Relaxed structures from a DFT study of interstitial Cr in SiC (F-43m)

They can include metastable forms and reference structures, such as a clean host or a free molecule. Learned potentials proposed many of the starting structures, and made any amorphous part.

A periodic cell (C36CrSi36, charge +1, net moment 5 μB), relaxed in HSE06 with forces of up to 0.16 eV/Å left:
73
Lattice="0 -4.3567 8.7134 8.7134 0 4.3567 -4.3567 8.7134 0" pbc="T T T"
C 1.085 1.087 1.081
C -1.094 3.251 1.086
Si 2.168 0.007 2.179
Si 0.005 2.171 2.164
Si -2.176 4.349 2.166
Si 2.166 4.337 2.167
Si 0.009 6.531 2.179
C -1.081 1.059 3.226
C -1.094 5.444 3.248
C 1.082 -1.092 3.251
C 3.261 1.078 3.26
C 1.084 3.256 3.253
C 3.23 5.421 3.277
C 1.088 7.62 3.263
Si -0.007 -0.011 4.342
Si 4.35 -0.01 4.346
Si 2.182 2.173 4.332
Si 4.346 4.349 4.348
Si 0.019 4.374 4.321
Si -2.179 6.542 4.33
Si 8.684 0.017 4.373
Si 6.525 2.16 4.362
Si 2.164 6.535 4.36
C 3.265 -1.103 5.431
C 1.111 1.059 5.415
C 5.435 1.073 5.439
C -1.046 3.306 5.38
C 3.256 3.259 5.428
C 1.087 5.442 5.437
C -3.287 5.464 5.413
C 3.257 7.614 5.439
C 5.421 5.425 5.461
Si -0.006 -2.187 6.532
Si 2.181 -0.025 6.522
Si 6.519 -0.023 6.517
Cr -2.185 2.167 6.524
Si 0.143 2.169 6.521
Si 4.334 2.163 6.509
Si 2.186 4.36 6.517
Si -2.18 4.497 6.522
Si 0.006 6.535 6.516
Si 4.339 6.534 6.537
C 1.089 -1.107 7.616
C 5.439 -1.104 7.609
C 3.253 1.076 7.605
C 1.111 3.278 7.626
C 5.417 3.271 7.583
C 3.262 5.436 7.613
C -1.075 5.467 7.628
C -1.043 1.028 7.664
C -3.324 3.311 7.662
Si 6.525 2.167 8.552
Si 2.172 -2.183 8.715
Si 6.521 -2.2 8.691
Si 0.019 -0.032 8.729
Si 4.325 -0.035 8.679
Si 2.173 2.162 8.701
Si -0.005 4.352 8.702
Si 4.348 4.35 8.7
Si -2.183 2.176 8.852
C 5.384 1.029 9.743
C 5.434 -3.273 9.79
C 3.256 -1.101 9.795
C 7.63 -1.127 9.773
C 1.091 1.081 9.8
C -1.075 3.281 9.822
C 3.232 3.281 9.779
Si 4.335 -2.2 10.877
Si 6.523 -0.16 10.883
Si 4.201 2.173 10.885
Si 2.157 4.365 10.889
C 7.611 -3.268 11.974
C 5.416 -1.13 11.991

A periodic cell (C36CrSi36), relaxed in HSE06 with forces of up to 0.14 eV/Å left:
73
Lattice="0 -4.3567 8.7134 8.7134 0 4.3567 -4.3567 8.7134 0" pbc="T T T"
C 1.103 1.098 1.092
C -1.081 3.254 1.096
Si 2.185 0.008 2.185
Si 0.007 2.176 2.182
Si -2.164 4.336 2.199
Si 2.167 4.33 2.167
Si 0.029 6.528 2.197
C 1.09 -1.077 3.255
C -1.079 1.078 3.255
C 3.273 1.091 3.267
C 1.101 3.25 3.25
C -1.076 5.444 3.265
C 3.226 5.416 3.27
C 1.102 7.629 3.275
Si 0.032 4.35 4.333
Si -2.167 6.56 4.328
Si -0.003 0.004 4.356
Si 4.361 0.005 4.355
Si 8.662 0.061 4.41
Si 2.186 2.181 4.352
Si 6.532 2.182 4.364
Si 4.362 4.367 4.35
Si 2.178 6.536 4.355
C 3.274 -1.086 5.434
C 1.097 1.08 5.432
C 5.448 1.087 5.447
C -1.023 3.287 5.378
C 3.271 3.271 5.44
C 1.098 5.444 5.434
C -3.275 5.493 5.408
C 3.269 7.616 5.449
C 5.442 5.413 5.492
Si -2.076 4.526 6.427
Si 0.001 -2.165 6.532
Si 2.179 -0.007 6.528
Si 6.534 -0.003 6.537
Si 0.064 2.183 6.538
Si 4.348 2.173 6.528
Si 2.186 4.361 6.527
Si 0.023 6.549 6.512
Si 4.359 6.535 6.548
Cr -2.364 2.349 6.713
C 1.106 -1.109 7.619
C 5.454 -1.099 7.605
C -1.009 1.017 7.644
C 3.259 1.079 7.611
C 1.093 3.281 7.623
C 5.43 3.266 7.62
C 3.267 5.444 7.626
C -1.054 5.488 7.622
C -3.323 3.373 7.691
Si 6.521 2.174 8.647
Si 2.19 -2.176 8.711
Si 6.531 -2.18 8.708
Si 0.024 -0.03 8.711
Si 4.356 -0.028 8.682
Si 2.157 2.163 8.692
Si -0.005 4.356 8.705
Si 4.359 4.352 8.718
Si -2.062 2.063 8.881
C 5.425 1.007 9.716
C 5.441 -3.267 9.796
C 3.266 -1.097 9.795
C 7.626 -1.093 9.793
C 1.093 1.077 9.802
C -1.055 3.274 9.845
C 3.221 3.272 9.771
Si 4.198 2.058 10.77
Si 4.352 -2.18 10.883
Si 6.518 -0.063 10.898
Si 2.167 4.363 10.888
C 7.616 -3.256 11.972
C 5.431 -1.102 11.993

A periodic cell (C36CrSi36, charge -1, net moment 3 μB), relaxed in HSE06 with forces of up to 0.20 eV/Å left:
73
Lattice="0 -4.3567 8.7134 8.7134 0 4.3567 -4.3567 8.7134 0" pbc="T T T"
Si -0.013 0.021 0.014
C 1.091 1.093 1.093
C -1.083 3.257 1.1
Si 2.179 0.014 2.18
Si 0.008 2.174 2.178
Si 2.18 4.347 2.176
Si -2.172 4.354 2.178
Si 0.018 6.535 2.182
C -1.081 1.069 3.235
C 1.089 -1.079 3.257
C 3.273 1.09 3.265
C 1.092 3.262 3.259
C -1.083 5.449 3.254
C 3.241 5.432 3.282
C 1.098 7.628 3.271
Si 2.187 2.182 4.343
Si 0.021 4.372 4.342
Si -2.174 6.548 4.335
Si -0.01 0.007 4.355
Si 4.359 0.001 4.355
Si 6.536 2.175 4.367
Si 4.362 4.367 4.352
Si 2.179 6.542 4.365
C 3.273 -1.097 5.437
C 1.118 1.065 5.416
C 5.443 1.084 5.446
C -1.032 3.323 5.403
C 3.264 3.268 5.436
C 1.098 5.448 5.441
C -3.286 5.484 5.412
C 3.265 7.622 5.447
C 5.428 5.43 5.475
Si -0.003 -2.174 6.537
Si 2.181 -0.015 6.526
Si 6.526 -0.011 6.527
Cr -2.173 2.213 6.537
Si 0.135 2.153 6.545
Si 4.341 2.17 6.521
Si 2.188 4.366 6.528
Si -2.18 4.515 6.524
Si 0.014 6.536 6.522
Si 4.35 6.541 6.543
C 1.101 -1.106 7.623
C 5.443 -1.097 7.611
C 3.254 1.077 7.608
C 1.119 3.282 7.638
C 5.423 3.276 7.594
C 3.267 5.444 7.622
C -1.061 5.476 7.639
C -1.014 1.033 7.68
C -3.307 3.332 7.671
Si 6.503 2.152 8.596
Si 2.179 -2.185 8.721
Si 6.529 -2.184 8.704
Si 0.022 -0.02 8.726
Si 4.338 -0.022 8.696
Si 2.179 2.163 8.713
Si 0.006 4.361 8.711
Si 4.361 4.356 8.714
Si -2.161 2.158 8.841
C 5.376 1.017 9.74
C 5.447 -3.265 9.801
C 3.258 -1.101 9.802
C 7.63 -1.105 9.786
C 1.1 1.081 9.813
C -1.063 3.286 9.828
C 3.244 3.282 9.786
Si 4.354 -2.183 10.884
Si 6.519 -0.091 10.884
Si 4.247 2.16 10.872
Si 2.174 4.37 10.893
C 7.618 -3.258 11.981
C 5.431 -1.111 12

A periodic cell (C36CrSi36, charge -2), relaxed in HSE06 with forces of up to 0.23 eV/Å left:
73
Lattice="0 -4.3567 8.7134 8.7134 0 4.3567 -4.3567 8.7134 0" pbc="T T T"
Si -0.003 0.001 0.012
C 1.088 1.085 1.09
C -1.073 3.247 1.096
Si 2.185 -0.001 2.162
Si 0.006 2.17 2.181
Si -2.16 4.344 2.17
Si 0.03 6.528 2.167
C 1.094 -1.086 3.249
C -1.087 1.069 3.244
C 1.107 3.256 3.249
C -1.07 5.448 3.245
C 3.278 1.081 3.255
C 3.268 5.435 3.264
C 1.106 7.624 3.261
Si 4.365 -0.007 4.345
Si 2.188 2.172 4.341
Si 0.027 4.347 4.335
Si 4.377 4.363 4.342
Si -2.167 6.539 4.327
Si 2.195 6.538 4.347
Si -0.01 0 4.354
Si 6.541 2.18 4.357
C 3.282 -1.107 5.426
C 1.124 1.05 5.416
C 5.448 1.078 5.437
C -0.965 3.298 5.424
C 3.271 3.261 5.428
C 1.11 5.441 5.418
C -3.281 5.48 5.407
C 3.266 7.618 5.446
C 5.446 5.421 5.464
Si -0.001 -2.174 6.534
Si 2.182 -0.031 6.52
Si 6.528 -0.016 6.527
Si 0.118 2.149 6.534
Cr -2.187 2.224 6.51
Si 4.351 2.164 6.518
Si 2.188 4.353 6.52
Si -2.198 4.476 6.505
Si 0.02 6.517 6.504
Si 4.362 6.532 6.53
C 1.106 -1.12 7.623
C 5.444 -1.118 7.592
C 3.258 1.065 7.596
C 1.123 3.265 7.634
C 5.435 3.27 7.587
C 3.276 5.434 7.615
C -1.064 5.468 7.616
C -1 1.009 7.683
C -3.259 3.32 7.734
Si 6.474 2.139 8.638
Si 2.18 -2.202 8.711
Si 6.534 -2.187 8.695
Si 0.022 -0.018 8.717
Si 4.348 -0.042 8.684
Si 2.188 2.154 8.71
Si 0.008 4.349 8.692
Si 4.375 4.34 8.712
Si -2.159 2.163 8.805
C 5.363 0.983 9.71
C 5.448 -3.27 9.788
C 3.26 -1.119 9.787
C 7.629 -1.11 9.781
C 1.119 1.068 9.811
C -1.049 3.274 9.815
C 3.251 3.278 9.785
Si 4.301 2.137 10.814
Si 4.361 -2.182 10.875
Si 6.543 -0.06 10.888
Si 2.202 -0.018 10.881
Si 2.181 4.365 10.882
C 7.619 -3.261 11.979
C 5.438 -1.109 11.984

A periodic cell (C36CrSi36, charge -2, net moment 2 μB), relaxed in HSE06 with forces of up to 0.11 eV/Å left:
73
Lattice="0 -4.3567 8.7134 8.7134 0 4.3567 -4.3567 8.7134 0" pbc="T T T"
C 1.101 1.085 1.085
C -1.077 3.246 1.095
Si 2.185 0 2.173
Si 0.017 2.166 2.173
Si -2.165 4.347 2.17
Si 0.026 6.53 2.169
C -1.074 1.063 3.234
C 1.105 3.25 3.248
C -1.076 5.449 3.244
C 1.093 -1.09 3.252
C 3.28 1.077 3.255
C 3.253 5.425 3.271
C 1.106 7.62 3.262
Si 4.367 -0.008 4.348
Si 2.195 2.171 4.337
Si 0.024 4.361 4.325
Si 4.372 4.359 4.341
Si -2.17 6.536 4.332
Si -0.003 -0.002 4.353
Si 8.705 0.009 4.365
Si 6.541 2.172 4.359
Si 2.187 6.532 4.355
C 3.282 -1.109 5.428
C 1.125 1.06 5.416
C 5.451 1.075 5.441
C -1.018 3.307 5.372
C 3.272 3.259 5.427
C 1.106 5.439 5.432
C -3.275 5.467 5.413
C 3.266 7.612 5.442
C 5.439 5.425 5.463
Si 0.007 -2.183 6.53
Si 2.189 -0.026 6.519
Si 6.537 -0.018 6.526
Cr -2.171 2.178 6.527
Si 0.12 2.164 6.528
Si 4.351 2.167 6.516
Si 2.197 4.355 6.521
Si -2.171 4.469 6.52
Si 0.019 6.524 6.515
Si 4.356 6.531 6.535
C 1.109 -1.115 7.616
C 5.451 -1.108 7.604
C 3.262 1.073 7.601
C 1.125 3.273 7.626
C 5.432 3.268 7.589
C 3.275 5.434 7.616
C -1.058 5.459 7.625
C -1.013 1.014 7.68
C -3.315 3.315 7.674
Si 6.532 2.168 8.597
Si 2.189 -2.194 8.71
Si 6.539 -2.191 8.697
Si 0.026 -0.03 8.721
Si 4.351 -0.027 8.686
Si 2.188 2.164 8.704
Si 0.008 4.346 8.696
Si 4.371 4.344 8.71
Si -2.16 2.168 8.818
C 5.384 1.018 9.73
C 5.449 -3.27 9.789
C 3.269 -1.107 9.789
C 7.641 -1.119 9.777
C 1.114 1.074 9.804
C -1.057 3.277 9.819
C 3.249 3.279 9.782
Si 4.359 -2.189 10.876
Si 6.539 -0.113 10.884
Si 2.193 -0.02 10.883
Si 4.26 2.171 10.874
Si 2.179 4.366 10.883
C 7.623 -3.264 11.975
C 5.433 -1.124 11.99

A periodic cell (C36CrSi36, charge -4), relaxed in HSE06 with forces of up to 0.12 eV/Å left:
73
Lattice="0 -4.3567 8.7134 8.7134 0 4.3567 -4.3567 8.7134 0" pbc="T T T"
Si -0.005 0.015 0.013
C 1.083 1.101 1.109
C -1.075 3.252 1.112
Si 2.173 0.003 2.175
Si 0.01 2.182 2.2
Si -2.165 4.359 2.177
Si 0.014 6.539 2.162
C -1.083 1.071 3.246
C -1.075 5.466 3.242
C 1.084 -1.084 3.266
C 3.271 1.087 3.264
C 1.113 3.274 3.253
C 3.248 5.441 3.279
C 1.095 7.633 3.266
Si 2.183 2.187 4.35
Si 0.013 4.369 4.341
Si 4.373 4.38 4.339
Si -2.176 6.531 4.345
Si -0.021 0.013 4.37
Si 4.358 0.002 4.357
Si 6.535 2.196 4.365
Si 2.192 6.554 4.36
C 3.269 -1.099 5.436
C 1.113 1.071 5.424
C 5.442 1.089 5.449
C -0.996 3.338 5.353
C 3.271 3.274 5.436
C -3.28 5.465 5.43
C 1.11 5.463 5.428
C 5.435 5.436 5.47
C 3.25 7.637 5.462
Si -0.001 -2.179 6.545
Si 2.166 -0.016 6.531
Si 6.518 -0.005 6.548
Cr -2.176 2.18 6.53
Si 0.061 2.179 6.525
Si 4.345 2.175 6.534
Si -2.178 4.408 6.526
Si 2.183 4.366 6.526
Si 0.003 6.518 6.517
Si 4.351 6.545 6.535
C 1.106 -1.118 7.635
C 5.429 -1.11 7.607
C 3.249 1.072 7.602
C 1.118 3.275 7.627
C 5.43 3.278 7.598
C 3.27 5.445 7.623
C -1.071 5.451 7.624
C -1.004 1.008 7.703
C -3.35 3.346 7.712
Si 2.18 -2.207 8.715
Si 6.527 -2.179 8.706
Si 0.011 -0.01 8.72
Si 4.351 -0.011 8.705
Si 2.182 2.165 8.709
Si 6.533 2.182 8.651
Si -0.008 4.342 8.69
Si 4.368 4.345 8.724
Si -2.183 2.184 8.77
C 5.362 1.01 9.722
C 5.441 -3.27 9.794
C 3.259 -1.113 9.787
C 7.631 -1.116 9.788
C 1.115 1.077 9.816
C -1.072 3.284 9.817
C 3.243 3.281 9.791
Si 4.355 -2.178 10.878
Si 6.534 -0.059 10.889
Si 2.204 -0.008 10.884
Si 4.303 2.19 10.895
Si 2.182 4.373 10.893
C 7.605 -3.246 11.994
C 5.426 -1.11 11.992

A periodic cell (C36CrSi36, charge +6), relaxed in HSE06:
73
Lattice="0 -4.3567 8.7134 8.7134 0 4.3567 -4.3567 8.7134 0" pbc="T T T"
C 1.111 1.084 1.073
C -1.1 3.271 1.075
Si 2.178 0.019 2.205
Si 0.016 2.181 2.156
Si 2.161 4.345 2.171
Si -2.168 4.358 2.176
Si 0.023 6.54 2.204
C -1.062 1.066 3.233
C 1.091 -1.083 3.26
C 3.27 1.087 3.267
C 1.082 3.255 3.271
C -1.1 5.44 3.274
C 3.236 5.423 3.29
C 1.093 7.624 3.275
Si 0.018 -0.012 4.344
Si 2.212 2.183 4.336
Si 0.063 4.418 4.296
Si -2.168 6.568 4.34
Si 4.357 0.001 4.354
Si 8.651 0.059 4.416
Si 6.531 2.15 4.376
Si 4.348 4.342 4.365
Si 2.156 6.545 4.369
C 3.277 -1.092 5.442
C 1.125 1.07 5.42
C 5.446 1.079 5.446
C 3.265 3.268 5.438
C -3.282 5.473 5.416
C 3.281 7.608 5.441
C -1.132 3.226 5.482
C 1.082 5.435 5.467
C 5.423 5.43 5.467
Si 0.001 -2.181 6.54
Si 4.371 -2.157 6.522
Si 2.207 -0.021 6.527
Si 6.524 -0.014 6.51
Cr -2.177 2.169 6.531
Si 0.245 2.184 6.522
Si 4.344 2.169 6.5
Si 2.21 4.369 6.527
Si -2.173 4.596 6.528
Si 4.346 6.543 6.564
C 1.085 -1.078 7.607
C 5.466 -1.085 7.63
C -1.131 1.13 7.58
C 3.277 1.099 7.626
C -3.219 3.231 7.575
C 1.115 3.292 7.64
C 5.421 3.283 7.593
C 3.271 5.443 7.623
C -1.065 5.481 7.646
Si 6.537 2.176 8.468
Si 4.294 -0.068 8.642
Si 2.175 -2.16 8.723
Si 6.528 -2.212 8.696
Si 2.182 2.17 8.71
Si 0.012 4.367 8.726
Si 4.348 4.367 8.7
Si 0.058 -0.056 8.766
Si -2.181 2.189 8.953
C 5.441 -3.266 9.799
C 3.272 -1.078 9.813
C 7.642 -1.116 9.775
C 1.078 1.1 9.793
C 5.49 1.124 9.846
C -1.067 3.29 9.835
C 3.241 3.293 9.784
Si 4.337 -2.21 10.884
Si 6.525 -0.247 10.884
Si 4.116 2.186 10.899
Si 2.147 4.371 10.899
C 7.632 -3.277 11.967
C 5.424 -1.127 12

A periodic cell (C36CrSi36, charge -3, net moment 1 μB), relaxed in HSE06 with forces of up to 0.11 eV/Å left:
73
Lattice="0 -4.3567 8.7134 8.7134 0 4.3567 -4.3567 8.7134 0" pbc="T T T"
Si -0.001 0.007 0.005
C 1.092 1.09 1.093
C -1.074 3.245 1.1
Si 2.184 -0.005 2.164
Si 0.01 2.17 2.186
Si -2.162 4.348 2.171
Si 0.021 6.529 2.161
C -1.078 1.063 3.243
C -1.072 5.451 3.243
C 1.095 -1.09 3.253
C 3.279 1.077 3.254
C 1.111 3.257 3.25
C 3.251 5.427 3.272
C 1.103 7.622 3.259
Si 4.366 -0.008 4.347
Si 2.194 2.174 4.339
Si 0.022 4.356 4.335
Si 4.378 4.365 4.337
Si -2.167 6.533 4.332
Si -0.009 -0.001 4.357
Si 6.539 2.179 4.36
Si 2.194 6.542 4.354
C 3.281 -1.107 5.429
C 1.125 1.059 5.416
C 5.448 1.076 5.444
C -1.002 3.317 5.369
C 3.277 3.261 5.428
C 1.115 5.449 5.423
C -3.273 5.467 5.416
C 3.265 7.622 5.446
C 5.448 5.427 5.454
Si 0.005 -2.183 6.536
Si 2.181 -0.027 6.523
Si 6.532 -0.015 6.535
Cr -2.171 2.18 6.527
Si 0.103 2.162 6.532
Si 4.353 2.167 6.526
Si -2.172 4.447 6.52
Si 2.196 4.357 6.518
Si 0.017 6.517 6.511
Si 4.364 6.535 6.526
C 1.111 -1.122 7.624
C 5.443 -1.114 7.603
C 3.259 1.066 7.6
C 1.129 3.27 7.623
C 5.436 3.268 7.595
C 3.28 5.437 7.612
C -1.059 5.457 7.624
C -0.997 0.993 7.671
C -3.327 3.327 7.687
Si 6.533 2.17 8.644
Si 2.186 -2.203 8.711
Si 6.537 -2.192 8.693
Si 0.018 -0.024 8.715
Si 4.356 -0.024 8.695
Si 2.189 2.158 8.703
Si 0.004 4.338 8.686
Si 4.374 4.342 8.713
Si -2.166 2.176 8.766
C 5.37 1.003 9.73
C 5.449 -3.276 9.786
C 3.265 -1.116 9.785
C 7.639 -1.125 9.774
C 1.117 1.07 9.806
C -1.059 3.273 9.808
C 3.247 3.279 9.78
Si 4.36 -2.188 10.871
Si 6.543 -0.096 10.883
Si 2.2 -0.019 10.881
Si 4.275 2.169 10.867
Si 2.183 4.367 10.884
C 7.615 -3.257 11.983
C 5.431 -1.122 11.987

A periodic cell (C36CrSi36, charge +5, net moment 1 μB), relaxed in HSE06:
73
Lattice="0 -4.3567 8.7134 8.7134 0 4.3567 -4.3567 8.7134 0" pbc="T T T"
C 1.109 1.068 1.055
C -1.1 3.254 1.06
Si 0.012 2.16 2.138
Si 2.176 0.003 2.189
Si -2.172 4.338 2.164
Si 0.02 6.521 2.191
C 1.089 -1.098 3.247
C -1.067 1.053 3.214
C 3.269 1.071 3.252
C 1.081 3.239 3.251
C -1.099 5.422 3.258
C 3.236 5.406 3.272
C 1.094 7.606 3.259
Si 0.009 -0.024 4.327
Si 4.358 -0.016 4.338
Si 2.208 2.168 4.318
Si 4.351 4.327 4.349
Si 0.047 4.383 4.292
Si -2.169 6.549 4.325
Si 8.663 0.03 4.384
Si 6.531 2.134 4.356
Si 2.158 6.525 4.353
C 3.276 -1.108 5.426
C 1.123 1.055 5.404
C 5.445 1.062 5.429
C -1.126 3.229 5.442
C 3.264 3.251 5.421
C 1.082 5.417 5.445
C -3.28 5.457 5.403
C 3.28 7.591 5.423
C 5.422 5.412 5.46
Si 0.001 -2.198 6.523
Si 2.205 -0.035 6.512
Si 6.53 -0.029 6.494
Si 0.23 2.181 6.494
Si 4.345 2.155 6.487
Si 2.208 4.354 6.51
Si -2.153 4.562 6.495
Si 0.017 6.54 6.508
Si 4.345 6.525 6.549
Cr -2.176 2.15 6.552
C 1.086 -1.096 7.593
C 5.465 -1.103 7.61
C -1.118 1.094 7.585
C 3.275 1.08 7.608
C -3.234 3.227 7.589
C 1.114 3.275 7.623
C 5.424 3.261 7.575
C 3.271 5.424 7.61
C -1.068 5.465 7.627
Si 6.53 2.153 8.481
Si 4.311 -0.069 8.639
Si 2.177 -2.176 8.704
Si 6.527 -2.227 8.68
Si 0.047 -0.065 8.74
Si 2.18 2.152 8.693
Si 0.005 4.348 8.709
Si 4.354 4.345 8.684
Si -2.188 2.176 8.94
C 5.439 -3.285 9.783
C 3.271 -1.095 9.795
C 7.638 -1.136 9.759
C 1.079 1.082 9.779
C 5.479 1.097 9.794
C -1.069 3.273 9.828
C 3.241 3.273 9.769
Si 4.337 -2.224 10.869
Si 6.514 -0.25 10.855
Si 2.159 -0.031 10.869
Si 4.131 2.15 10.867
Si 2.15 4.353 10.883
C 7.628 -3.291 11.952
C 5.426 -1.142 11.982

A periodic cell (C36CrSi36, charge +4, net moment 2 μB), relaxed in DD-RSH-CAM:
73
Lattice="0 -4.3567 8.7134 8.7134 0 4.3567 -4.3567 8.7134 0" pbc="T T T"
C 1.105 1.07 1.057
C -1.098 3.252 1.063
Si 0.012 2.161 2.138
Si 2.176 0.003 2.184
Si -2.172 4.34 2.161
Si 0.019 6.521 2.186
C 1.089 -1.098 3.245
C -1.067 1.05 3.213
C 3.269 1.07 3.25
C 1.079 3.239 3.252
C -1.097 5.425 3.254
C 3.231 5.408 3.271
C 1.094 7.608 3.259
Si 0.01 -0.024 4.332
Si 4.357 -0.017 4.338
Si 2.204 2.165 4.318
Si 4.351 4.331 4.343
Si 0.036 4.376 4.303
Si -2.17 6.546 4.324
Si 8.676 0.018 4.373
Si 6.533 2.135 4.356
Si 2.158 6.523 4.354
C 3.278 -1.111 5.426
C 1.13 1.053 5.405
C 5.445 1.062 5.43
C -1.099 3.246 5.435
C 3.264 3.251 5.418
C 1.083 5.42 5.444
C -3.278 5.46 5.404
C 3.278 7.593 5.423
C 5.424 5.415 5.457
Si 0.002 -2.197 6.523
Si 2.207 -0.035 6.513
Si 6.531 -0.032 6.495
Cr -2.17 2.151 6.523
Si 0.222 2.167 6.505
Si 4.343 2.154 6.488
Si 2.206 4.353 6.51
Si -2.169 4.554 6.514
Si 0.017 6.538 6.511
Si 4.345 6.524 6.545
C 1.088 -1.098 7.596
C 5.463 -1.103 7.61
C -1.097 1.071 7.596
C 3.274 1.078 7.609
C -3.254 3.248 7.597
C 1.12 3.273 7.619
C 5.423 3.261 7.572
C 3.272 5.425 7.608
C -1.068 5.47 7.627
Si 6.526 2.149 8.481
Si 2.178 -2.174 8.707
Si 6.528 -2.224 8.681
Si 0.036 -0.052 8.73
Si 4.32 -0.059 8.654
Si 2.181 2.156 8.695
Si 0.005 4.347 8.703
Si 4.353 4.344 8.689
Si -2.187 2.177 8.916
C 5.437 -3.283 9.782
C 3.268 -1.096 9.796
C 7.638 -1.139 9.761
C 1.081 1.08 9.781
C 5.448 1.081 9.79
C -1.07 3.272 9.824
C 3.237 3.274 9.772
Si 4.336 -2.22 10.868
Si 6.527 -0.24 10.871
Si 2.158 -0.029 10.872
Si 4.145 2.159 10.875
Si 2.151 4.353 10.88
C 7.627 -3.29 11.954
C 5.425 -1.148 11.981

A periodic cell (C36CrSi36, charge +3, net moment 3 μB), relaxed in DD-RSH-CAM:
73
Lattice="0 -4.3567 8.7134 8.7134 0 4.3567 -4.3567 8.7134 0" pbc="T T T"
C 1.099 1.069 1.061
C -1.094 3.246 1.069
Si 0.013 2.16 2.143
Si 2.177 0.001 2.179
Si -2.17 4.337 2.162
Si 0.02 6.521 2.185
C 1.088 -1.097 3.244
C -1.071 1.049 3.213
C 1.089 3.237 3.241
C 3.27 1.071 3.251
C -1.091 5.425 3.251
C 3.23 5.408 3.269
C 1.096 7.608 3.258
Si 0.007 -0.021 4.335
Si 4.358 -0.017 4.337
Si 2.199 2.166 4.32
Si 4.353 4.336 4.342
Si 0.04 4.359 4.301
Si -2.17 6.543 4.32
Si 8.675 0.002 4.377
Si 6.534 2.141 4.354
Si 2.162 6.523 4.354
C 3.277 -1.111 5.423
C 1.126 1.053 5.408
C 5.444 1.064 5.43
C -1.068 3.272 5.406
C 3.264 3.253 5.418
C 1.086 5.421 5.437
C -3.283 5.467 5.399
C 3.265 7.594 5.432
C 5.427 5.417 5.456
Si -0.002 -2.194 6.524
Si 2.202 -0.037 6.514
Si 6.527 -0.035 6.5
Si 0.197 2.139 6.534
Cr -2.182 2.181 6.517
Si 4.341 2.155 6.489
Si 2.2 4.352 6.51
Si -2.17 4.552 6.511
Si 0.018 6.534 6.508
Si 4.346 6.526 6.538
C 1.091 -1.106 7.601
C 5.456 -1.106 7.607
C -1.061 1.066 7.633
C 3.269 1.075 7.605
C -3.285 3.277 7.626
C 1.119 3.272 7.618
C 5.423 3.26 7.573
C 3.271 5.427 7.607
C -1.064 5.473 7.628
Si 6.51 2.131 8.496
Si 2.177 -2.18 8.709
Si 6.529 -2.216 8.683
Si 0.032 -0.053 8.726
Si 4.325 -0.056 8.66
Si 2.179 2.156 8.694
Si 0.007 4.348 8.703
Si 4.351 4.345 8.688
Si -2.15 2.143 8.894
C 5.441 -3.28 9.784
C 3.267 -1.101 9.793
C 7.632 -1.129 9.768
C 1.086 1.077 9.784
C 5.415 1.064 9.759
C -1.069 3.271 9.822
C 3.236 3.273 9.772
Si 4.34 -2.214 10.87
Si 6.53 -0.196 10.874
Si 2.163 -0.033 10.869
Si 4.157 2.138 10.854
Si 2.156 4.354 10.881
C 7.624 -3.288 11.96
C 5.43 -1.136 11.979

A periodic cell (C36CrSi36, charge +2, net moment 4 μB), relaxed in DD-RSH-CAM:
73
Lattice="0 -4.3567 8.7134 8.7134 0 4.3567 -4.3567 8.7134 0" pbc="T T T"
C 1.091 1.083 1.077
C -1.097 3.253 1.083
Si 2.171 0.008 2.183
Si 0.004 2.17 2.158
Si -2.176 4.348 2.168
Si 2.156 4.333 2.165
Si 0.014 6.532 2.184
C -1.081 1.06 3.226
C -1.094 5.442 3.249
C 1.081 -1.09 3.252
C 3.262 1.08 3.258
C 1.081 3.25 3.252
C 3.225 5.419 3.277
C 1.09 7.62 3.266
Si -0.003 -0.012 4.343
Si 4.349 -0.008 4.346
Si 2.186 2.172 4.331
Si 0.023 4.373 4.316
Si -2.177 6.546 4.327
Si 8.675 0.021 4.378
Si 6.525 2.156 4.365
Si 4.347 4.347 4.351
Si 2.16 6.536 4.361
C 3.269 -1.105 5.43
C 1.114 1.059 5.413
C 5.435 1.073 5.44
C -1.039 3.297 5.417
C 3.255 3.261 5.427
C 1.084 5.437 5.439
C -3.287 5.468 5.41
C 3.259 7.61 5.438
C 5.42 5.424 5.464
Si -0.007 -2.188 6.533
Si 2.185 -0.028 6.518
Si 6.521 -0.023 6.512
Cr -2.233 2.174 6.52
Si 0.156 2.165 6.518
Si 4.333 2.163 6.503
Si 2.188 4.361 6.519
Si -2.174 4.529 6.518
Si 0.011 6.538 6.516
Si 4.339 6.534 6.542
C 1.088 -1.105 7.611
C 5.447 -1.102 7.609
C 3.254 1.079 7.606
C 1.111 3.278 7.623
C 5.418 3.269 7.585
C 3.264 5.435 7.615
C -1.07 5.478 7.631
C -1.043 1.061 7.653
C -3.271 3.323 7.68
Si 6.515 2.155 8.534
Si 2.172 -2.177 8.714
Si 6.523 -2.205 8.691
Si 0.02 -0.037 8.726
Si 4.317 -0.047 8.664
Si 2.166 2.163 8.698
Si 0 4.355 8.706
Si 4.349 4.352 8.7
Si -2.175 2.173 8.881
C 5.392 1.029 9.745
C 5.433 -3.271 9.792
C 3.256 -1.097 9.798
C 7.627 -1.124 9.776
C 1.085 1.081 9.794
C -1.07 3.282 9.832
C 3.229 3.28 9.78
Si 4.163 2.135 10.848
Si 4.334 -2.201 10.879
Si 6.515 -0.175 10.877
Si 2.152 4.365 10.89
C 7.609 -3.271 11.972
C 5.42 -1.128 11.99
